PET-MAD-S 1.6 (machine-learned potential) predicts that a TaTiC2(110) slab in P4/mmm (4.4 Å thick layer) has a surface formation energy of 2.00 J/m^2.
DFT-PBE predicts that a B1 columbium carbide(001) slab (9.0 Å thick layer) has an average nearest-neighbor distance of 2.146 Å, a film thickness t from the outermost nuclear positions of 6.803 Å and a shortest interatomic distance of 2.052 Å.
DFT-PBE gives CdHgTe2 in P-4m2 a highest zone-center phonon frequency of the computed cell of 137.2 cm^-1 and a formation energy referenced to the F-43m phases of HgTe and CdTe of 3.091 meV per atom.
HSE06@PBE gives the point defect N_O (next to 3 Ga) in AlGaO3 in Cm (doped with 5.56% nitrogen) (remark: doubtful) a computed largest energy gap near the Fermi level of 3.158 eV. In the lab, AlGaO3 (alloy, R-3c) shows a band gap of 6.45 eV (film, XPS energy-loss onset).
DFT (LDA) predicts that the (100) surface of TiNiGe2 in Pmn21 (9.7 Å film) has a computed bandgap energy of 0.00 eV.
PET-OMAD-S (machine-learned potential) predicts that AlInScN3 in P3m1 has a modulus of rigidity (Hill average) of 120.4 GPa, a Young's modulus E in the Hill approximation of 303.2 GPa, an elastic stiffness constant C11 of 389.7 GPa, an elastic stiffness constant C12 of 135.9 GPa, an elastic stiffness constant C13 of 102.0 GPa and an elastic stiffness constant C33 of 431.9 GPa.
MACE-MPA-0 (machine-learned potential) gives a CdZn2Mg3Te6(10-10) slab in P31m (20.1 Å thick layer) a surface formation energy of 0.21 J/m^2.
HSE06@PBE gives the (010) surface of CsRbAu2Se2 in Amm2 (14.3 Å film) a valence band maximum below the vacuum level of 4.73 eV.
DFT-PBEsol gives the (110) face of GaSb (gallium(III) antimonide) (8.6 Å thick layer) a surface formation energy of 0.56 J/m^2.
DFT (LDA) gives the neutral point defect Va_O (next to 1 Au, 1 Cr and 1 V) in V2CrAuO7 in C2 (33-atom supercell, elemental reference states) (remark: doubtful: it includes the strain energy of another functional's geometry) an E_form of 3.66 eV.
optB86b-vdW gives a neutral Cu interstitial in marcasite-type FeSe2 in Pnnm (24-atom cell, Fe-rich) (remark: doubtful: it includes the strain energy of another functional's geometry) an E_form of 2.04 eV.
PET-MAD-S 1.6 (machine-learned potential) predicts that BaZnF4 (barium zinc fluoride) in Cmc21 has an E_f of -3.45 eV/atom.
DFT-PBEsol gives a chalcopyrite SnMgP2(110) slab (8.4 Å thick layer) (remark: doubtful: it includes the strain energy of another functional's geometry) a surface formation energy of 0.78 J/m^2.
SevenNet-0 (machine-learned potential) predicts that Sr2GaTaO6 (strontium gallium tantalate) in I4/m has an E_f of -2.79 eV/atom.
DFT-PBEsol gives a slab cut parallel to the (100) plane of Hg2Ca3 (thickness: approx. 8 Å) (remark: doubtful) a DOS within ~0.2 eV of EF of 0.693 states/eV per atom.
DFT (LDA) gives the point defect Zn_Ga in GaZr2 in I4/mcm (1 out of 8) a DOS within ~0.4 eV of EF of 1.019 states/eV per atom.